Computed values

At the r2SCAN+rVV10 level, GaLa₂Sb in Cmcm shows a bulk modulus of 51 GPa.
At the DFT (r2SCAN) level, GaZr₂Sc in P4/mmm shows a bulk modulus of 86 GPa.
When ZnAu2(CN)4 (P6422) is measured, the bulk modulus is 16.7 GPa (give or take 1.6, at 298 K). According to DFT (r2SCAN), δ-zinc dicyanoaurate(I) has a bulk modulus of 21 GPa.
According to r2SCAN+U, Sr2FeO3F in P4/nmm has a bulk modulus of 109 GPa.
According to DFT (r2SCAN), PdPt2Cu in Imma has a bulk modulus of 225 GPa.
At the DFT (r2SCAN) level, yavapaiite-type SrGeP₂O₈ in C2/m shows a bulk modulus of 87 GPa.
According to DFT (r2SCAN), PdBa₂H₂S₁₀O₃₄ in P1̄ has a bulk modulus of 27 GPa.
At the DFT (r2SCAN) level, Os₄SrSb₁₂ in Im3̄ shows a bulk modulus of 107 GPa.
At the DFT (r2SCAN) level, Co₄UB in P6/mmm shows a bulk modulus of 180 GPa.
According to r2SCAN+rVV10, HgCdTe2 in Pmn21 has a bulk modulus of 43 GPa.
According to DFT (r2SCAN), PtMgLa in P6̄2m has a bulk modulus of 76 GPa.
At the DFT (r2SCAN) level, Ir₁₂RhCo₃ in P4/mmm shows a bulk modulus of 327 GPa.